Formula & Space group & Case & Functional & Remark & Result & experiment \\
\hline
chalcopyrite silver thioaluminate & #122 & at a pressure of 1 GPa & HSE06 & - & calculated band-gap energy 3.2 eV & AgAlS2 (chalcopyrite, I-42d) at ambient pressure: band gap = 3.13 eV \\
tantalum(IV) selenide & #42 & -1% (010) biaxial strain & HSE06+D3(BJ) & - & volume per atom 20 Å³ per atom & unstrained TaSe2 (P63/mmc): volume = 21.75 Å³/atom (diffraction) \\
ZnInAsTe & #160 & - & r2SCAN & - & lattice parameter along the a axis 4.322 angstrom; c-axis lattice parameter 21.22 angstrom; mass per unit volume 5.555 g/cm^3; mean nearest-neighbour distance 2.541 angstrom & - \\
MnRhCoAl & #216 & - & r2SCAN & - & elastic constant C12 124.6 GPa; elastic constant C44 133.4 GPa; maximum atom-resolved spin moment 3.393 Bohr magnetons; Poisson's ratio (Hill) 0.249; longitudinal wave velocity of the polycrystalline aggregate 6.215 km s⁻¹; transverse wave speed cT in a polycrystalline solid 3.592 km s⁻¹ & - \\
pentlandite-type Co9Se8 & - & - & PBEsol & - & ΔHf -0.3 eV atom⁻¹ & formation enthalpy = -617.6 kJ/mol, or -0.3765 eV/atom (298.15 K, direct synthesis calorimetry) \\
C8O4S2 & #58 & at the lattice parameters of C8O4Se2 & DD-RSH-CAM & - & calculated band-gap energy 3.8 eV & - \\
AgNiAl2 & #51 & - & r2SCAN & - & calculated band-gap energy 0.0 eV & - \\
Cd3In2Al & #65 & (001) in-plane biaxial strain of -3.6%, no out-of-plane cell relaxation & PBEsol & doubtful & ΔE vs. the undeformed cell 25.87 meV per atom & - \\